We ran GW (G0W0 from HSE06) on nickel(II) metaborate in C2/c, no. 15 (remark: not the ground state) and found that its calculated widest band gap in the vicinity of the Fermi level is 7.416 eV and its calculated HOMO-LUMO gap is 7.416 eV.
When substitutional Pb on the Zr site in baddeleyite (zirconium(IV) oxide) (1/8 substitution) is calculated with r2SCAN, the calculated widest band gap in the vicinity of the Fermi level is 2.706 eV and the calculated HOMO-LUMO gap is 2.706 eV. As measured, undoped ZrO2 (P21/c) has a band gap of 5.5 eV.
We ran SCAN0 on substitutional Sn on the Sb site (7-fold site) in RbSb in P2_12_12_1, no. 19 (1/16 substitution) and found that its calculated widest band gap in the vicinity of the Fermi level is 1.435 eV, its calculated HOMO-LUMO gap is 1.435 eV, its M_tot per cell is 1 μB and its highest spin magnetic moment among all atomic sites is 0.246 μB. In the lab, undoped RbSb (P212121) shows a band gap of 0.88 eV.
When Cu substituting for Si in tetragonal SiS2 in I-42d (1 in 8) is calculated with r2SCAN, the calculated widest band gap in the vicinity of the Fermi level is 2.948 eV and the calculated HOMO-LUMO gap is 0.000 eV.
We ran HSE06 on a neutral vacancy on the Mo sublattice (next to 5 S and 1 Te) in a sheet of Mo3S5Te (periodic cell with 27 atoms) (remark: doubtful: the moment doesn't fit the electron count, so bands are partly filled on this k-mesh) and found that its calculated widest band gap in the vicinity of the Fermi level is 0.397 eV, its calculated HOMO-LUMO gap is 0.000 eV, its M_tot per cell is 1.5 μB and its highest spin magnetic moment among all atomic sites is 0.316 μB.
When a neutral As-on-Sb antisite (site 2 of 2) in Al4As3Sb in P3m1 (64-atom cell) is calculated with LC-ωPBE, the calculated widest band gap in the vicinity of the Fermi level is 5.786 eV and the calculated HOMO-LUMO gap is 5.786 eV.
When substitutional Ge on the Ga site in gallium orthoniobate in I-4, no. 82 (1/4 substitution) is calculated with r2SCAN, the calculated widest band gap in the vicinity of the Fermi level is 3.991 eV and the calculated HOMO-LUMO gap is 0.647 eV.
When SrLa2SnO6 in P21/c is calculated with HSE06, the calculated widest band gap in the vicinity of the Fermi level is 3.439 eV and the calculated HOMO-LUMO gap is 3.439 eV.
When substitutional Cd on the Cu site in lisiguangite (CuPtBiS3) (x_Cd = 25%) is calculated with r2SCAN, the calculated widest band gap in the vicinity of the Fermi level is 0.643 eV and the calculated HOMO-LUMO gap is 0.000 eV.
We ran PBEsol on As substituting for Se in a sheet of BeSe (3.12% As) and found that its calculated widest band gap in the vicinity of the Fermi level is 2.633 eV and its calculated HOMO-LUMO gap is 0.000 eV.
We ran RS-DDH on neutral interstitial Se in KScSe2 in R-3m, no. 166 (periodic cell with 28 atoms) and found that its calculated widest band gap in the vicinity of the Fermi level is 2.829 eV and its calculated HOMO-LUMO gap is 2.829 eV.
We ran r2SCAN on P substituting for O (site 1 of 5) in CoC14N2H18O5 in Pm (1 in 5) and found that its calculated widest band gap in the vicinity of the Fermi level is 1.140 eV and its calculated HOMO-LUMO gap is 0.785 eV.